DFT results

According to GGA-PBEsol, tetragonal CuPt$_5$Ag$_2$ (I4/mmm, #139) has a cell volume per atom of 14.9 Å³/atom. At the SevenNet-0 (machine-learned potential) level, tetragonal Zr$_2$Hf$_2$C (P4/mmm, #123) shows a cell volume per atom of 19.3 Å³/atom. At the r²SCAN level, orthorhombic AlInBa$_2$O$_5$ (Imma, #74) shows a cell volume per atom of 15.3 Å³/atom. Measurements on AlInBa2O5 (P63/mmc) find a volume of 15.78 Å³/atom (diffraction). According to GGA-PBEsol, rhombohedral W$_2$Nb$_2$C$_3$ (R3m, #160) has a cell volume per atom of 11.6 Å³/atom. According to GGA-PBEsol, Ti6O (P-31m) (+1.2% uniaxial strain along [0001]) has a cell volume per atom of 14.9 Å³/atom. As measured, unstrained Ti6O (P-31m) has a volume of 15.43 Å³/atom (diffraction). According to GGA-PBEsol, hexagonal GaCa$_3$AsO$_3$ (P6$_3$/mmc, #194) has a cell volume per atom of 19.8 Å³/atom. At the MACE-MPA-0 (machine-learned potential) level, AgGaSTe (I212121) shows a cell volume per atom of 26.7 Å³/atom. At the HSE level, tetragonal Sn$_2$ZnY (P4/nmm, #129) shows a cell volume per atom of 23.2 Å³/atom.